Crystal; Symmetry; System; Theory; Remark; Result; expt.
SnHgCu2Se4; I-4; -; HSE06; -; calculated direct band gap 0.246 eV; SnHgCu2Se4 (stannite, I-42m): band gap 0.17 eV (300 K, direct)
CdPb2S3; Immm; -; HSE06; -; calculated direct band gap 1.825 eV; -
beta-Ga2Se3; -; +2% [001] uniaxial strain, lateral dimensions fixed; r2SCAN; -; calculated direct band gap 1.561 eV; unstrained Ga2Se3 (β, Cc): band gap 1.98 eV (300 K, electrical)
Zn5STe4; I-4; -; GW (G₀W₀@r2SCAN); -; "calculated direct band gap 2.466 eV; median optical transition energy 5.674 eV"; -
chalcopyrite AlAgSe2; -; under biaxial strain of +0.5% in the (001) plane; PBEsol; -; calculated direct band gap 1.052 eV; unstrained AlAgSe2 (chalcopyrite, I-42d): band gap 2.55 eV
AgBC4N4; P-43m; under biaxial strain of -0.8% in the (001) plane; HSE06; -; "calculated direct band gap 6.145 eV; median optical transition energy 10.44 eV; strain energy 0.164 meV/atom; direction-averaged in-plane stress σip (positive for tension) -0.100 GPa"; -
TlIn4I5; R-3m; -; PBEsol; -; calculated direct band gap 0.971 eV; -
SrHOBr; P63mc; -; MGGAC; -; calculated direct band gap 5.877 eV; -
Al4Ga2Sb5P; P3m1; -; r2SCAN; -; calculated direct band gap 0.340 eV; -
SrCl2; Pnnm; -; PBE0; -; calculated direct band gap 7.425 eV; SrCl2 (Fm-3m): band gap 7.5 eV (Cl K and L2)
Hg2SiTe4; I-42m; -; PBEsol; -; calculated direct band gap 0.684 eV; -
Sn5SSe3Te; I4mm; -; HSE06; -; calculated direct band gap 0.393 eV; -
Cr2SrKRbO8; R3m; under biaxial strain of +3% in the (0001) plane; DD-PBE0; -; calculated direct band gap 6.311 eV; -
C4H3F2N; Pbca; -; evGW0@PBEsol; -; calculated direct band gap 6.182 eV; -
CuK2Cl3; I4/mmm; -; SCAN; -; calculated direct band gap 2.425 eV; -
ZrHfS6; Pm; -; HSE06+D3(BJ); -; "calculated direct band gap 2.006 eV; median optical transition energy 6.212 eV"; -
BiAs2GaSe2Te4; Pm; -; B3LYP; doubtful; calculated direct band gap 0.694 eV; -
PS2; C2; -; HSE06+D3; -; calculated direct band gap 3.240 eV; -
CH8N4O4Te; P-1; under biaxial strain of +1% in the (100) plane; HSE06+D3(BJ); -; "calculated direct band gap 4.574 eV; hole effective mass mh* harmonically averaged over directions 2.516 m_e"; -
wurtzite GaAs; P63mc; -3% biaxial strain in the (11-20) plane; MN15; -; calculated direct band gap 2.522 eV; unstrained GaAs (sphalerite, F-43m): band gap 1.43 eV (at Γ)
NbBiSr2O6; C2/m; -; PBEsol; -; calculated direct band gap 2.043 eV; -
epsilon-FeSi; P213; -4.5% biaxial strain in the (110) plane, other dimensions held; r2SCAN; -; calculated direct band gap 0.234 eV; unstrained FeSi (cubic FeSi (B20), P213): smallest direct gap 0.07 eV (single crystal, 7 K, spectroscopic ellipsometry)
MoZn2O4; C2/c; -; HSE06; -; calculated direct band gap 1.487 eV; -
fergusonite YNbO4; C2/c; +1.12% shear strain between [100] and [010]; GLLB-SC; -; calculated direct band gap 6.528 eV; unstrained YNbO4 (C2/c): optical gap 4.3 eV (luminescence excitation spectrum)